1. tetragonal CaZnAl₆ (P4/mmm): DFT (PBEsol) (remark: without LO-TO splitting) highest phonon wavenumber at q = 0 (without LO–TO splitting) 409 cm^-1
2. monoclinic MgYCuAsP (Cm): DFT (r2SCAN) largest normal-mode wavenumber at the simulation cell's Brillouin-zone center 352.7 cm^-1, excess enthalpy over a mechanical mixture of P3m1 MgYCuP₂ and P3m1 MgYCuAs₂ 3.148 meV per atom
3. trigonal Pb₃Hf₂TiO₉ (P3m1): M08-HX (remark: doubtful: the step to a band edge, which was taken from another method's bands, may not hold here) theoretical band gap 7.14 eV
4. rhombohedral In₂Al₃N₅ (R3̄m), +1% uniaxial strain along [11-20]: PET-OMAD-S (machine-learned potential) strain energy per atom 1.031 meV per atom, tension-positive uniaxial stress 3.346 GPa
5. tetragonal Y₂NiIn (P4/mmm): DFT-LDA softest optical mode frequency at q = 0 (negative if unstable) 98.48 cm^-1
6. monoclinic Ti₂HgCl₄ (C2/m): PET-OMAD-S+D3(BJ) (machine-learned potential) cell volume per atom 22.3 Å3/atom
7. trigonal MoCu₂Au₂ (P3̄m1): EAM (force field) cell volume per atom 15.3 Å3/atom
8. LaTaO4 (I41/amd), on the lattice of LaVO4: DFT (PBEsol) (remark: without LO-TO splitting) highest phonon wavenumber at q = 0 (without LO–TO splitting) 950 cm^-1 [observed: unstrained LaTaO4 (P21/c): highest zone-centre phonon 832 cm⁻¹ (polycrystal, 97.5% dense, infrared reflectivity fit)]
9. orthorhombic Ti₆Nb₂VZn₃ (Cmmm), -2.4% biaxial strain in the (001) plane: DFT (PBEsol) cell volume per atom 15.3 Å3/atom
10. cubic CaSiF₆ (calcium silicofluoride) (Fm3̄m): AM05 (remark: doubtful) hole effective mass mh* harmonically averaged over directions 4.860 m₀
11. Rb2YbCl4 (I4/mmm): DFT (PBEsol) GH 9.87 GPa, VRH-averaged elastic modulus E 25.54 GPa, single-crystal elastic constant C11 50.90 GPa, single-crystal elastic constant C12 3.96 GPa, single-crystal elastic constant C13 8.93 GPa
12. tetragonal WIrCu (P4/nmm): PET-OMat-S (machine-learned potential) softest optical mode frequency at q = 0 (negative if unstable) 51.70 cm^-1